Simulation summary

* Fe5AlSi4 (space group P4/mmm), (101) surface, 5.4 Å film: PBEsol+SOC E_vac − EF 4.54 eV
* LiC12 (space group P6/mmm), sheet, 3 layers: r²SCAN+D4 (remark: doubtful) E_vac − EF 3.32 eV
* SnSiGe2 (space group Imm2), (110) surface, 11.8 Å film, hydrogen-capped: HSEsol ionization potential (IP) 4.80 eV
* AlSc2Y (space group P4/mmm), neutral Al vacancy defect (VAl), 32-atom cell, from the pure elements: PET-OMAD-S (machine-learned potential) formation energy 2.82 eV
* Na2Te2AsPO10 (space group P1): MACE-MPA-0 (machine-learned potential) polycrystalline shear modulus in the Voigt-Reuss-Hill approximation 20.92 GPa, E_Hill 51.40 GPa, maximum zone-centre vibrational frequency of the computational cell 1049 cm-1, energy relative to the composition-weighted average of NaTePO5 and NaTeAsO5 in their P-1 forms 0.841 meV atom⁻¹, polycrystalline Poisson's ratio ν (Hill average) 0.229, polycrystalline P-wave velocity 3.873 km s⁻¹
* TiZr2S3Se3 (space group Cm), ultrathin sheet, 1 layer: r²SCAN+rVV10+SOC electron affinity (EA) 5.47 eV
* InYNa2I6 (space group R3), neutral Na vacancy defect (VNa) (site 1 of 2), 30-atom cell: HSE06 mean outward relaxation of the nearest neighbours around the defect 0.100 angstrom, largest displacement magnitude among host-lattice atoms 0.379 angstrom
* Nb9Pd25Au2 (space group C2), far pair: r2SCAN d_min(Au–Au) 4.812 angstrom
* Au6InSb (space group P-6m2): MS1 density of electronic states g(E) within roughly 0.4 eV on either side of the Fermi level 0.309 states/eV per atom
* YWN3 (space group Cmcm), neutral W vacancy, 30-atom cell: r2SCAN net magnetic moment of the simulation cell (spin only) 6 μ_B
* SnZr4 (space group Imma), Y at the Zr position (YZr) (11-fold site), 6.25% Y: r2SCAN unit-cell parameter a 4.986 angstrom, length of lattice vector b 6.132 angstrom, cell parameter along the c axis 14.81 angstrom, average distance from the dopant site to its 11 nearest neighbors 3.193 angstrom, relative variation of the volume per atom 1.493 %
* Al3RhLa3Ge2 (space group P31m), neutral Ge vacancy defect (VGe), 27-atom cell: r2SCAN density of electronic states g(E) within roughly 0.4 eV on either side of the Fermi level 0.492 states/eV per atom
* CoRhF6 (space group R-3), (11-20) surface, 7.4 Å film: PBEsol calculated band gap 0.00 eV
* WRh2Al (space group P4/mmm): PET-MAD-S 1.6 (machine-learned potential) elastic stiffness constant C44 136.2 GPa, polycrystalline Poisson's ratio ν (Hill average) 0.267, polycrystalline P-wave velocity 5.482 km s⁻¹, aggregate shear-wave velocity VS 3.089 km s⁻¹, ΘD (elastic) 425.1 K
* AlSc5N6 (space group P-3m1), Y at the Sc position (YSc) (site 3 of 3), 1 in 20: r²SCAN+D3(BJ) energy of substitution 1.28 eV
* D019 Rh3Mo: HISS calculated band gap 0.00 eV
* VTaC2 (space group P3), Mo substituting for Ta (site 3 of 3), 1 in 9: HSE06 (remark: doubtful: it includes the strain energy of another functional's geometry) energy of substitution 0.62 eV
* ScK3H4F2 (space group P-1): PBEsol calculated band gap 2.72 eV
* ordered In0.5Al0.5Po (space group I4/mcm): PET-MAD-S 1.6 (machine-learned potential) maximum zone-centre vibrational frequency of the computational cell 320.8 cm-1
* In5Se8 (space group I-4m2), Pb at the In position (PbIn) (6-fold site), 1 in 10: r2SCAN (remark: doubtful: the average over energy may be far from the value at the Fermi level itself, and can even change the other way) density of electronic states g(E) within roughly 0.4 eV on either side of the Fermi level 0.626 states/eV per atom
* Ni3Fe2Mn (space group P4/nmm), (100) surface, 10.4 Å film: PBEsol density of electronic states g(E) within roughly 0.2 eV on either side of the Fermi level 1.244 states/eV per atom, spin polarization P close to the Fermi level -13.72 %, maximum local spin moment 3.798 μ_B
* α-ThCl4: r2SCAN cell volume per atom 27.3 Å³/atom [observed: ThCl4 (I41/amd): volume = 26.98 Å³/atom (diffraction)]
* NbZrGe2Sb2 (space group P4mm), neutral Nb-on-Zr antisite (NbZr), 24-atom cell, from the pure elements: r2SCAN formation energy 0.93 eV
* BeBaPH (space group P3m1): SevenNet-l3i5 (machine-learned potential) elastic stiffness constant C44 37.38 GPa, polycrystalline Poisson's ratio ν (Hill average) 0.304, polycrystalline P-wave velocity 5.096 km s⁻¹, aggregate shear-wave velocity VS 2.704 km s⁻¹, ΘD (elastic) 345.6 K